Computed values

alpha-Hf
functional: MS2
polycrystalline shear modulus G: 60.6 GPa
orientation-averaged Young's modulus: 155 GPa
isotropic Poisson's ratio: 0.277
C$_{11}$: 196 GPa
C$_{12}$: 72.8 GPa
C$_{13}$: 73.5 GPa
measured: shear modulus 56 GPa (hcp), Young's modulus 138 GPa (hcp, 294 K), Poisson's ratio 0.29 (298 K), C11 181 GPa (experimental value quoted from Landolt-Börnstein), C12 77.2 GPa (single crystal, 298 K), C13 66.1 GPa (single crystal, 300 K)

half-Heusler ErPdBi
functional: DFT-HSE06
polycrystalline shear modulus G: 43.9 GPa
orientation-averaged Young's modulus: 113 GPa
isotropic Poisson's ratio: 0.288
C$_{11}$: 140 GPa
C$_{12}$: 62.7 GPa
C$_{13}$: 62.7 GPa
measured: Young's modulus 110 GPa (half-Heusler, polycrystal, spark plasma sintered, PEM)